First-principles data

Compound & Space group & System & Method & Remark & Result & measured \\
\hline
PdNaCsH2 & I4mm & +1.5% biaxial strain in the (001) plane, other dimensions held & DFT-PBEsol & without LO-TO splitting & top zone-centre optical mode 1762 cm⁻¹ & - \\
CuRhZnSi & F-43m & - & DFT-HSE06 & - & calculated bandgap 0.00 eV & - \\
In2HgSe2 & R-3m & - & DFT-PBEsol & doubtful: it relaxed to a cell whose proportions differ from the given one's by over 8% & atomic volume 30.3 Å3/atom & - \\
NiAlP & P6_3/mmc & - & DFT-r2SCAN & - & atomic volume 13.5 Å3/atom & - \\
Cd3MgS2Se2 & R3m & - & DFT-HSE06 & without LO-TO splitting & top zone-centre optical mode 307 cm⁻¹ & - \\
Zr6Al2GaC3 & C2/m & - & DFT-HSE06 & - & D(E) averaged from about 0.4 eV below to about 0.4 eV above E_F 0.277 states/eV per atom; frequency of the highest optical mode at Γ in the computed cell 603.6 cm⁻¹; energy relative to the composition-weighted average of Zr2GaC and Zr2AlC in their R-3m forms 2.934 meV/atom & - \\
ZnCd5Te4Se2 & Cm & - & mBEEF & doubtful: it includes the strain energy of another functional's geometry & heat of formation -0.58 eV atom⁻¹ & - \\
CdInYLa & F-43m & - & DFT-HSE06 & - & atomic volume 28.7 Å3/atom & - \\
BaTiO3 & Amm2 & +2.25% shear strain between [100] and [001] & DFT-HSE06 & - & calculated smallest valence-to-conduction band gap at the same k-point 4.312 eV & unstrained BaTiO3 (tetragonal, P4mm): smallest direct gap 3.05 eV (single crystal, 298 K, from k^2 extrapolation, optical absorption edge) \\
ZnHgCdSe3 & Cm & - & DFT-PBEsol & - & B_0 55 GPa & - \\
AuY2O2 & I4/mmm & - & DFT-PBEsol & - & atomic volume 17.3 Å3/atom & - \\
barium metatantalate & P-31m & - & DFT-PBEsol & - & harmonic mean of the directional hole effective masses 1.067 m₀; G_VRH 38.02 GPa; isotropic Young's modulus in the Voigt–Reuss–Hill (VRH) scheme 100.7 GPa; C11 220.5 GPa; C12 119.1 GPa & - \\
Ga2AgPt2 & P-3m1 & - & DFT-r2SCAN & - & heat of formation -0.43 eV atom⁻¹ & - \\
Mg2RaSeS2 & Immm & - & DFT (LDA) & - & harmonic mean of the directional hole effective masses 0.402 m₀ & - \\
CaMgAg & I4mm & - & DFT-HSE06 & - & B_0 36 GPa & - \\
BSi2P & I-42d & - & M06-SX & - & calculated bandgap 0.89 eV & - \\
Zr2HfS3Se3 & P3m1 & - & r²SCAN+D3(BJ) & - & density ρ 5.338 g/cm^3; mean nearest-neighbour distance 2.597 angstrom; lattice parameter a 3.715 angstrom; unit cell dimension c 18.07 angstrom; Zr-site bond length averaged over the 6 nearest neighbours 2.624 angstrom & - \\
Au2ScMgSi2 & P-6m2 & - & vdW-DF-cx & - & heat of formation -0.61 eV atom⁻¹ & - \\
Cd4Hg2S4TeSe & P1 & - & PET-MAD-S 1.6 (machine-learned potential) & - & atomic volume 27.6 Å3/atom & - \\
BiNa2KBr6 & R3 & - & TASK & - & calculated bandgap 4.90 eV & - \\
ordered In0.5Ga0.5N & R-3m & at 6 GPa & DFT-r2SCAN & - & calculated bandgap 1.20 eV & In0.5Ga0.5N (alloy, wurtzite, P63mc): band gap 1.75 eV (film, 295 K, optical absorption) \\
AgGa5S8 & F-43m & - & DFT-HSE06 & - & calculated bandgap 1.05 eV & - \\
AgPdRhTa & Pmmm & - & optPBE-vdW & - & atomic volume 16.1 Å3/atom & - \\
Ga4Pt3Sr & P4/mmm & - & DFT-r2SCAN & - & atomic volume 19.1 Å3/atom & - \\